Simulation summary

We ran DFT (PBE) on thortveitite-type Cd$_2$V$_2$O$_7$ and found that its theoretical direct band gap is 2.644 eV.
We ran DFT (PBE) on diaspore (HAlO$_2$) and found that its theoretical direct band gap is 6.028 eV.
As measured, bulk GaSe (P63/mmc) has a smallest direct gap of 1.97 eV (powder, diffuse reflectance). We ran DFT-LDA on a sheet of β-GaSe (1 layer thick) and found that its theoretical direct band gap is 1.990 eV.
When the (001) surface of rock-salt MgS (Fm-3m) (15.5 Å film) is calculated with BLYP, the theoretical direct band gap is 2.881 eV.
When NaCl-type KH(0 0 1) surface (16.8 Å thick film) is calculated with r2SCAN+D3(BJ) (remark: doubtful: the cell, or its vacuum, may be too small for this result), the theoretical direct band gap is 3.995 eV.
In experiments on bulk Bi2Se3 (tetradymite, R-3m), the band gap is 0.27 eV (298 K). When orthorhombic Bi$_2$Se$_3$(1 0 0) surface (5.8 Å thick film) is calculated with PBE+D3(BJ), the theoretical direct band gap is 1.257 eV.
We ran rev-vdW-DF2 on Mg$_2$H$_2$O$_3$ (No. 164) and found that its theoretical direct band gap is 3.874 eV.
When Y2GeI2 (R-3m) is calculated with DFT-LDA (remark: doubtful: the gap is so narrow that the bands may be crossed or inverted), the theoretical direct band gap is 0.393 eV.
Measurements on BN (hexagonal (layered), P63/mmc) find a smallest direct gap of 6.42 eV (film, 300 K, photocurrent excitation spectroscopy). When a sheet of r-BN (4 monolayers) is calculated with r2SCAN+rVV10, the theoretical direct band gap is 4.988 eV.
We ran HSE06@PBE on YOI (No. 129) and found that its theoretical direct band gap is 4.722 eV.
When Si$_2$CN$_4$(1 0 0) surface (No. 41) (11.1 Å thick film) is calculated with optB88-vdW, the theoretical direct band gap is 3.724 eV.
Experimentally, bulk SnSe (orthorhombic (GeS-type, Pnma)) has a smallest direct gap of 1.07 eV (single crystal, 20 K, photoreflectance). We ran DFT-LDA on a sheet of alpha-SnSe (Pnma) (2 layers) and found that its theoretical direct band gap is 0.908 eV.
When the (11-20) surface of Li4PCl (R-3m) (8.4 Å film) is calculated with PBE0@PBE, the theoretical direct band gap is 2.842 eV.
We ran DFT (PBE) on Si$_3$C$_2$Ge(1 0 0) surface (No. 5) (15.2 Å thick film) (remark: doubtful: the gap is so narrow that the bands may be crossed or inverted) and found that its theoretical direct band gap is 0.091 eV.
We ran PBE+D3 on a sheet of Sn2GeSe6 (C2/m) (3 layers) and found that its theoretical direct band gap is 0.278 eV.
When a sheet of In2GaSe3 (P1) (1 layer) is calculated with HSE06@PBE, the theoretical direct band gap is 2.535 eV.
We ran DFT-LDA on the (11-20) surface of CdHg2Te3 (P3m1) (4.6 Å film) and found that its theoretical direct band gap is 1.740 eV.
Experiment gives PbS0.5Se0.5 (alloy, Fm-3m) a band gap of 0.33 eV (300 K). We ran GLLB-SC on Pb2SSe (R-3m) and found that its theoretical direct band gap is 0.834 eV.
We ran DFT-LDA on rhombohedral GeTe(11-20) surface (4.2 Å thick film) and found that its theoretical direct band gap is 0.797 eV.
We ran HSE06@PBE on In$_2$AlP$_3$(0 1 0) surface (No. 9) (3.5 Å thick film) and found that its theoretical direct band gap is 2.918 eV.
We ran GLLB-SC on a sheet of HfTiS$_4$ (No. 10) (3 monolayers) and found that its theoretical direct band gap is 0.940 eV.
Measurements on bulk SiO2 (P42/mnm) find an optical gap of 8.75 eV (single crystal, 290 K, optical absorption threshold). We ran DFT (PBE) on the (110) surface of stishovite (SiO2) (P42/mnm) (11.9 Å film) and found that its theoretical direct band gap is 3.872 eV.
We ran HSE06@PBE on SiCO$_4$(1 1 0) surface (No. 20) (4.4 Å thick film) and found that its theoretical direct band gap is 8.567 eV.
In the lab, bulk ZnTe (F-43m) shows a band gap of 2.39 eV (2 K). When zinc-blende ZnTe(1 1 0) surface (10.6 Å thick film) is calculated with DFT-LDA, the theoretical direct band gap is 1.732 eV.